At the HSE06+D3(BJ) level, trigonal Zr3PtS8 (P-3m1) shows a calculated electronic band gap of 1.30 eV.

According to LAK, hexagonal BaAg5 (P6/mmm) has a calculated electronic band gap of 0.00 eV.

According to DFT-LDA, LiIn5S4Se4 (P-42m) (+2% uniaxial strain along [110], other dimensions held) has a calculated electronic band gap of 0.94 eV.

At the rev-vdW-DF2 level, Sn3Pt2Se10 (P-3m1) (+2% biaxial strain in the (0001) plane) shows a calculated electronic band gap of 0.00 eV.

At the r2SCAN meta-GGA level, rhombohedral Ca3Ga2O6 (R-3c) shows a calculated electronic band gap of 2.69 eV.

According to HSE06 hybrid DFT, rhombohedral Sn3Ge2SiN8 (R3m) (+1% axial strain along [1-100] at fixed cross-section) has a calculated electronic band gap of 1.93 eV.

According to DD-r²SCANH, triclinic C2H6N10O2 (P-1) (4.5 GPa) has a calculated electronic band gap of 5.68 eV.

According to r2SCAN meta-GGA, hexagonal MgWN2 (P6_3/mmc) (-1% (0001) biaxial strain) has a calculated electronic band gap of 1.28 eV.

According to Hartree-Fock, orthorhombic Cu2GaAlSe4 (Fmm2) has a calculated electronic band gap of 8.16 eV. As measured, CuAl0.5Ga0.5Se2 (alloy) has a band gap of 2.21 eV (single crystal, 10 K, from A exciton series, wavelength-modulated reflectivity).

According to GW (G₀W₀@r²SCAN), hexagonal Ga2TeSe (P-6m2) (P-6m2 ordered phase, 0% dissimilar pairs) has a calculated electronic band gap of 1.49 eV. Experiment gives GaTe0.5Se0.5 (alloy, monoclinic, C2/m) a band gap of 1.8 eV (nanostructure, photoluminescence).

According to BLYP, trigonal BaCrV2O8 (P-3m1) has a calculated electronic band gap of 0.00 eV.

At the LAK level, TiSnPt10P2 (I4/mmm) shows a calculated electronic band gap of 0.00 eV.